Simulation summary

## orthorhombic BaPbZr$_2$O$_6$ [Amm2, orthorhombic]
HSE06 results
calculated bandgap: 4.99 eV

## trigonal SrRu$_2$O$_6$ [P$\bar{3}$1m, trigonal]
r2SCAN results
calculated bandgap: 1.07 eV
experimental value: band gap = 0.4 eV (single crystal, 10 K, Ru L3 RIXS)